Calculated properties

| Formula | Symmetry | Case | Theory | Remark | Result | experimental value |
|---|---|---|---|---|---|---|
| PdAu5 | Cmmm | - | HSE06 | - | computed VBM–CBM gap 0.0 eV | - |
| HfV3O8 | Immm | - | HSE06 | doubtful | computed VBM–CBM gap 1.9 eV | - |
| CaAgGa3 | I-4m2 | - | PBEsol | - | computed VBM–CBM gap 0.0 eV | - |
| NaIn2I3 | Immm | - | r2SCAN | - | total (electronic + ionic) dielectric constant 20 | - |
| Pd8SnGe | C2/m | - | SCAN+rVV10 | - | atomic volume 16 Å³/atom | - |
| Sr3Ag2Mg2P4 | P-3m1 | - | rMS-RPBEl | doubtful: it includes the strain energy of another functional's geometry | heat of formation -0.9 eV per atom | - |
| ScPdCu2Ni2 | Imm2 | - | HSEsol | - | computed VBM–CBM gap 0.0 eV | - |
| ordered In0.5Ga0.5As0.75Sb0.25 | P3m1 | - | GFN1-xTB (tight binding) | - | atomic volume 27 Å³/atom | - |
| rhombohedral ZnIn2S4 | R3m | - | r²SCAN+D3(BJ) | - | lowest zone-center optical phonon frequency (negative if imaginary) 33.43 cm^-1 | - |
| BaPd3Ga2 | P6/mmm | - | BEEF-vdW | without LO-TO splitting | highest Γ-point phonon frequency 200 cm^-1 | - |
| Nb3W2 | I4/mmm | - | PBEsol | - | DOS near E_F (about ±0.2 eV) 0.784 states/eV per atom; arithmetic mean of the Voigt and Reuss shear moduli 71.13 GPa; VRH-averaged elastic modulus E 193.7 GPa; elastic stiffness constant C11 376.3 GPa; elastic stiffness constant C12 159.3 GPa; elastic stiffness constant C13 164.9 GPa | - |
| ZrAuCu4 | F-43m | -1.6% biaxial strain in the (111) plane | PET-MAD-S 1.6 (machine-learned potential) | - | lowest zone-center optical phonon frequency (negative if imaginary) 102.7 cm^-1 | - |
| Sn5GeSi3C3 | P31m | - | PET-OMat-S (machine-learned potential) | - | heat of formation 0.7 eV per atom | - |
| ScSbSe3 | P21/m | - | PET-OMAD-S (machine-learned potential) | - | atomic volume 27 Å³/atom | - |
| InGaN2 | P-4m2 | - | PET-OMAD-S (machine-learned potential) | - | arithmetic mean of the Voigt and Reuss shear moduli 70.09 GPa; VRH-averaged elastic modulus E 182.3 GPa; highest zone-center phonon frequency of the computed cell 607.7 cm^-1; GaN–InN mixing energy (F-43m endmembers as reference) 43.61 meV/atom; Poisson's ratio (Hill) 0.300; polycrystalline longitudinal sound velocity 6.093 km s⁻¹ | - |
| MgZnO2 | P4/nmm | - | HLE17 | - | computed direct gap E_g,dir 3.747 eV | MgZnO2 (alloy, P63mc): band gap = 4.5 eV (film) |
| FePt2In | P4/mmm | - | SOGGA | not the ground state | lowest zone-center optical phonon frequency (negative if imaginary) 80.29 cm^-1 | - |
| Zr3GaC | Pm-3m | - | LDA | - | heat of formation -0.6 eV per atom | - |
| CaMnTe2O8 | C2/m | - | r²SCAN+rVV10 | - | magnetic moment per atom 0.2 μB/atom | - |
| Sc3N2S | Immm | - | r2SCAN | - | lowest zone-center optical phonon frequency (negative if imaginary) 135.7 cm^-1 | - |
| Zr5TiO3 | P31m | - | r2SCAN | - | heat of formation -1.9 eV per atom | - |
| NiPdAu2Sn8 | I4/mmm | - | HSEsol | - | computed VBM–CBM gap 0.0 eV | - |
| Ti6IrBi | Pm-3 | +1.5% biaxial strain in the (001) plane | PET-OMat-S (machine-learned potential) | without LO-TO splitting | highest Γ-point phonon frequency 313 cm^-1 | - |
| HfMnPtRh | F-43m | - | LDA | - | DOS near E_F (about ±0.2 eV) 0.822 states/eV per atom; ⟨v_F⟩ 4.270 10⁵ m/s; electron spin polarization in an energy window around E_F -29.22 %; highest spin moment of any atom 3.565 μB | - |